{"compound": "AgAlTe2", "space_group": "I-42d", "method": "HSE", "calculated energy gap [eV]": 2.1, "measured": "band gap 2.27 eV (chalcopyrite, 300 K)"}
{"compound": "KSnO2", "space_group": "P-1", "method": "DD-RSH-CAM with spin-orbit coupling", "calculated energy gap [eV]": 4.8}
{"compound": "CdAl4O7", "space_group": "C2/c", "method": "r²SCAN", "calculated energy gap [eV]": 3.8}
{"compound": "Y3ScS6", "space_group": "P21/m", "method": "HSE", "calculated energy gap [eV]": 1.8}
{"compound": "perovskite SrCeO3", "method": "GGA-PBEsol", "calculated energy gap [eV]": 2.3}
{"compound": "GaAlSb2", "space_group": "P-4m2", "method": "G0W0 with spin-orbit coupling", "calculated energy gap [eV]": 1.0}
{"compound": "BiS2", "space_group": "C2/m", "method": "HSE", "calculated energy gap [eV]": 1.6, "measured": "optical gap 1.1 eV (at an unstated temperature, by UV-Vis-NIR spectroscopy)"}
{"compound": "NaSr3TaO6", "space_group": "R-3c", "method": "HSE", "calculated energy gap [eV]": 5.5}
{"compound": "HfZrRu2", "space_group": "Fm-3m", "method": "r²SCAN", "calculated energy gap [eV]": 0.0}
{"compound": "Y5Ge4", "space_group": "Cmce", "method": "r²SCAN", "calculated energy gap [eV]": 0.0}
{"compound": "LiMn2Al8", "space_group": "P21/c", "method": "r²SCAN", "calculated energy gap [eV]": 0.0}
{"compound": "Sn3Se4", "space_group": "R-3m", "method": "HSE", "calculated energy gap [eV]": 0.0}
{"compound": "BaMg2V2O8", "space_group": "I41/acd", "method": "r2SCAN+U", "calculated energy gap [eV]": 4.0}
{"compound": "Ti2TcAl", "space_group": "Fm-3m", "method": "r²SCAN", "calculated energy gap [eV]": 0.0}
{"compound": "MgCdSi2P4", "space_group": "I-4", "method": "an optimally tuned hybrid with spin-orbit coupling", "calculated energy gap [eV]": 2.3}
{"compound": "PdAg2S", "space_group": "Cmcm", "method": "r2SCAN+rVV10", "calculated energy gap [eV]": 0.0}
{"compound": "BiSbS3", "space_group": "Pnma", "method": "HSE", "calculated energy gap [eV]": 1.7}
{"compound": "Zr3GeO8", "space_group": "I-42m", "method": "DD-RSH-CAM with spin-orbit coupling", "calculated energy gap [eV]": 6.7}
{"compound": "Gd3InO6", "space_group": "Ia-3", "method": "HSE", "calculated energy gap [eV]": 3.6}
{"compound": "Ag2InGaS4", "space_group": "I-42m", "method": "r²SCAN", "calculated energy gap [eV]": 0.9}
{"compound": "Ba2HfO4", "space_group": "I4/mmm", "method": "r2SCAN0", "calculated energy gap [eV]": 5.8}
{"compound": "AgGa5S8", "space_group": "P-4", "method": "HSE", "calculated energy gap [eV]": 2.1}
{"compound": "HfIrZn", "space_group": "Cmcm", "method": "r²SCAN", "calculated energy gap [eV]": 0.0}
{"compound": "CoPdP", "space_group": "P4/nmm", "method": "r²SCAN", "calculated energy gap [eV]": 0.0}
{"compound": "SrLa2Se4", "space_group": "I-42d", "method": "G0W0 with spin-orbit coupling", "calculated energy gap [eV]": 3.1}
{"compound": "Ga7AlAs8", "space_group": "F-43m", "method": "r²SCAN", "calculated energy gap [eV]": 1.1}
{"compound": "LiTlPbO4", "space_group": "Imma", "method": "HSE", "calculated energy gap [eV]": 2.0}
{"compound": "YIrGe2", "space_group": "Immm", "method": "r²SCAN", "calculated energy gap [eV]": 0.0}
{"compound": "NaGeTaO5", "space_group": "C2/c", "method": "HSE", "calculated energy gap [eV]": 5.1}
{"compound": "BaAu3Bi3", "space_group": "Pmmn", "method": "r²SCAN", "calculated energy gap [eV]": 0.0}
{"compound": "CdGe2As2", "space_group": "R-3m", "method": "r2SCAN+rVV10", "calculated energy gap [eV]": 0.0}
{"compound": "CaAl2O4", "space_group": "P21/m", "method": "HSE", "calculated energy gap [eV]": 7.0}